{"compound": "CsSrH3", "space_group": "Pm-3m", "method": "r2SCAN meta-GGA", "volume [Å³/atom]": 23.0}
{"compound": "Na2MoF6", "space_group": "C2/m", "method": "r²SCAN+U", "density [g/cm³]": 2.48, "energy above competing phases [meV/atom]": 51}
{"compound": "FeTcF7", "space_group": "Cm", "method": "r²SCAN+U", "largest atomic moment [μB]": 3.88, "magnetisation [T]": 0.18, "lead of parallel spins over the best other order [meV per magnetic atom]": -25}
{"compound": "α-BiB3O6", "measured": "band gap = 4.55 eV (single crystal)", "method": "HSE06 with spin-orbit coupling", "computed band gap [eV]": 4.94}
{"compound": "SrLu2HfO6", "space_group": "R3", "method": "r2SCAN meta-GGA", "volume [Å³/atom]": 13.9}
{"compound": "Ni5Ge2B", "space_group": "I4/mcm", "method": "DFT (PBE)", "shear modulus [GPa]": 30, "Young's modulus [GPa]": 86}
{"compound": "Li2ZrN2", "space_group": "P-3m1", "method": "r2SCAN meta-GGA", "shear modulus [GPa]": 122.1, "Young's modulus [GPa]": 285}
{"compound": "ReGaSi", "space_group": "P4/nmm", "method": "r2SCAN meta-GGA", "density [g/cm³]": 11.56, "energy above competing phases [meV/atom]": -47, "cohesive energy [eV/atom]": 5.34}
{"compound": "Fe2VO4", "space_group": "Imma", "method": "r²SCAN+U", "formation energy [eV/atom]": -1.94}
{"compound": "NaLi2LuP2", "space_group": "P-3m1", "method": "r2SCAN meta-GGA", "formation energy [eV/atom]": -1.03}
{"compound": "Nb3Sn2", "space_group": "R-3m", "method": "r2SCAN meta-GGA", "net magnetic moment [μB/atom]": 0.00}
{"compound": "Ba2FeReO6", "space_group": "I4/mmm", "method": "r²SCAN+U", "formation energy [eV/atom]": -2.49}
{"compound": "CrPt3Ge", "space_group": "P4/nmm", "method": "DFT (PBE)", "net magnetic moment [μB/atom]": 0.00}
{"compound": "HgNi3SbO8", "space_group": "R-3m", "method": "r²SCAN+U", "computed band gap [eV]": 0.00}
{"compound": "RbTiO2F", "space_group": "P4/mmm", "method": "r²SCAN+rVV10", "volume [Å³/atom]": 12.7}
{"compound": "Y2NiSi2", "space_group": "Cmcm", "method": "r2SCAN meta-GGA", "density [g/cm³]": 4.91, "cohesive energy [eV/atom]": 5.28, "states at Fermi level [per eV per atom]": 0.49}